Calculated properties

When hexagonal ordered Hf0.25Zr0.75(0001) surface (space group P63/mmc) (5.1 Å film) is calculated with DFT (PBEsol), the surface energy γ is 1.7 J/m2.
When orthorhombic ScTa3Re2 (space group Imm2) is calculated with RPBE (remark: doubtful: it includes the strain energy of another functional's geometry), the E_form is -0.2 eV atom⁻¹.
We ran DFT (PBE) on trigonal Al2Cu(0001) surface (space group P-3m1) (6.2 Å film) and found that its average nearest-neighbour interatomic distance is 2.688 Å, its slab thickness d between the centres of the outermost atoms is 4.238 Å and its minimum distance between any two atoms is 2.688 Å.
We ran rVV10 on tetragonal SrZrIn6 (space group P4/mmm) and found that its density of states within about 0.4 eV of the Fermi energy is 0.507 states/eV per atom.
We ran DFT-LDA on chalcopyrite MgSnAs2(110) surface (4.3 Å film) and found that its electron affinity (EA) is 4.4 eV.
We ran DFT (r2SCAN) on the (100) surface of TiWO5 (space group Pmn21) (7.6 Å film) and found that its surface energy γ is 0.6 J/m2.
We ran DFT (PBE) on trigonal Pt2NiCuAl5 (space group P3m1) and found that its density of states within about 0.2 eV of the Fermi energy is 0.500 states/eV per atom.
We ran DFT-LDA on Al substituting for Si in tetragonal WSi2 (space group I4/mmm) (1 in 18) and found that its a-axis length is 3.187 Å, its lattice parameter c is 7.820 Å, its average distance from the impurity site to the 10 nearest atoms is 2.621 Å and its change in average atomic volume is 0.549 %.
We ran DFT (r2SCAN) on the (10-10) surface of NaLaTe2 (space group R-3m) (7.9 Å film) and found that its surface energy γ is 0.7 J/m2.
We ran DFT-LDA on a freestanding sheet of monoclinic As2SSe2 (space group Cm) (1 layer) and found that its computed direct band gap is 1.061 eV.
We ran DFT-LDA on cubic GdN(001) surface (space group Fm-3m) (7.3 Å film) and found that its average nearest-neighbour interatomic distance is 2.357 Å, its slab thickness d between the centres of the outermost atoms is 4.777 Å and its minimum distance between any two atoms is 2.326 Å.
We ran DFT (PBEsol) on rock-salt HfN(001) surface (11.2 Å film) and found that its average nearest-neighbour interatomic distance is 2.207 Å, its slab thickness d between the centres of the outermost atoms is 9.156 Å and its minimum distance between any two atoms is 2.144 Å.
When hexagonal Si3As3N(0001) surface (space group P63/m) (7.7 Å film) is calculated with DFT (PBEsol), the electron affinity (EA) is 4.2 eV.
When tetragonal LaRh2B2C(100) surface (space group I4/mmm) (7.7 Å film) is calculated with DFT (r2SCAN), the density of states within about 0.2 eV of the Fermi energy is 0.306 states/eV per atom.
When monoclinic Ga2Al3P2As3(010) surface (space group Cm) (5.9 Å film) is calculated with HSE06@PBE, the computed electronic band gap is 1.0 eV.
We ran DFT (PBE) on a Ta-on-Ti substitution (Ta(Ti)) (site 3 of 3) in monoclinic HfTi3Si2Ge2 (space group Pm) (8.33% Ta) and found that its a-axis length is 5.170 Å, its lattice parameter b is 3.693 Å, its lattice parameter c is 7.273 Å, its average distance from the impurity site to the 7 nearest atoms is 2.745 Å and its change in average atomic volume is 0.045 %.
When a Hg-on-In substitution (Hg(In)) (4-fold site) in cubic Pt3In7 (space group Im-3m) (7.14% Hg) is calculated with DFT (PBEsol), the a-axis length is 9.452 Å, the average distance from the impurity site to the 4 nearest atoms is 2.828 Å and the change in average atomic volume is 0.072 %.
When the neutral H interstitial (H(i)) in cassiterite (SnO2) (under +3% of biaxial strain in the (001) plane, 24-atom cell, O-rich) is calculated with DFT-LDA, the defect formation energy is 0.1 eV.
When tetragonal Ni2Au3Al3(110) surface (space group P4mm) (9.2 Å film) is calculated with DFT (r2SCAN), the work function Φ is 4.7 eV.
When rhombohedral ordered Al0.5In1.5S3 (space group R3) is calculated with DFT (PBEsol) (remark: doubtful), the mean high-frequency relative permittivity is 8.947 and the isotropically averaged refractive index n(λ → ∞) is 2.991.
When Bi substituting for Cd in MgCdTe2 (space group P4/mmm) (1 in 8) is calculated with DFT-LDA, the a-axis length is 4.201 Å, the lattice parameter c is 5.957 Å, the average distance from the impurity site to the 6 nearest atoms is 3.034 Å and the change in average atomic volume is 1.665 %.
When the (100) surface of PtNiAl2 (space group I4/mmm) (10.4 Å film) is calculated with DFT-LDA, the work function Φ is 4.8 eV.
We ran SevenNet-0 (machine-learned potential) on β-tin Si and found that its average volume per atom is 15 A^3/atom. As measured, Si (Fd-3m) has a volume of 20.02 Å³/atom (300 K, diffraction).
We ran DFT (PBE) on orthorhombic CdZn2S2Se(100) surface (space group Imm2) (8.0 Å film) and found that its average nearest-neighbour interatomic distance is 2.370 Å, its slab thickness d between the centres of the outermost atoms is 6.529 Å and its minimum distance between any two atoms is 2.302 Å.
We ran DFT (PBEsol) on a Pd-on-Ni substitution (Pd(Ni)) (8-fold site) in CaCu5-type LaNi5 (1 in 30) and found that its density of states within about 0.4 eV of the Fermi energy is 1.073 states/eV per atom, its spin polarisation in the vicinity of the Fermi level is -27.62 %, its net magnetic moment of the simulation cell (spin only) is 7.616 μB and its largest local magnetic moment (spin contribution) is 0.351 μB.
We ran DFT (PBEsol) on tetragonal Cd4S2TeSe (space group I-42m) and found that its hole effective mass (harmonic mean over directions) is 0.177 m₀, its modulus of rigidity (Hill average) is 15.50 GPa, its isotropic Young's modulus in the Voigt–Reuss–Hill (VRH) scheme is 42.39 GPa, its highest Γ-point phonon frequency of the simulation cell is 267.1 cm⁻¹, its mixing energy relative to Cd2SSe and Cd2STe in the P-4m2 structure is 1.015 meV atom⁻¹ and its Poisson's ratio (Voigt–Reuss–Hill average) is 0.367.
We ran DFT (PBEsol) on monoclinic Mg2Zn2SiGeS8 (space group C2/m) and found that its incompressibility is 77 GPa.
We ran PET-OMAD-S (machine-learned potential) on trigonal TiVRuC (space group P-3m1) and found that its modulus of rigidity (Hill average) is 76.41 GPa, its isotropic Young's modulus in the Voigt–Reuss–Hill (VRH) scheme is 207.1 GPa, its elastic tensor component C11 is 402.0 GPa, its elastic tensor component C12 is 148.2 GPa, its elastic tensor component C13 is 151.7 GPa and its elastic tensor component C33 is 438.4 GPa.
We ran DFT (PBEsol) on GeSi2N4 (space group P21/m) (remark: doubtful) and found that its E_form is -0.9 eV atom⁻¹.
We ran DFT (PBEsol) on monoclinic ordered CaAs2.5P0.5 (space group Cm) and found that its density of states within about 0.4 eV of the Fermi energy is 0.141 states/eV per atom and its mixing energy relative to CaAs3 and CaP3 in the C2/m structure is 9.374 meV atom⁻¹.
We ran r2SCAN+D3(BJ) on an In-on-Cd substitution (In(Cd)) in tetragonal CdCl2 (space group P-4m2) (1 in 8) and found that its a-axis length is 4.138 Å, its lattice parameter c is 4.941 Å, its average distance from the impurity site to the 4 nearest atoms is 2.611 Å and its change in average atomic volume is 0.709 %.
When beta-InSe (space group P63/mmc) is calculated with PET-OMat-S+D3(BJ) (machine-learned potential) (remark: without LO-TO splitting), the highest-frequency Γ mode without LO–TO splitting is 221 cm⁻¹. When it is measured, the highest zone-centre phonon is 227 cm⁻¹ (micro-Raman at room temperature).